DFT results

According to HSE06, tetragonal Ag2BiZn2GaTe2O12 (I41/acd, no. 142) has a calculated band gap of 2.66 eV.
According to HSE06, GeO2 (P321) has a calculated band gap of 3.69 eV. Measurements on GeO2 (rutile, P42/mnm) find a band gap of 4.68 eV (10 K, optical absorption).
According to r²SCAN, hexagonal Dy2PbN (P63/mmc, no. 194) (remark: 4f levels left out) has a calculated band gap of 0.00 eV.
At the HSE06 level, rhombohedral NaMo3Tc3Te6Se2 (R3, no. 146) shows a calculated band gap of 1.19 eV.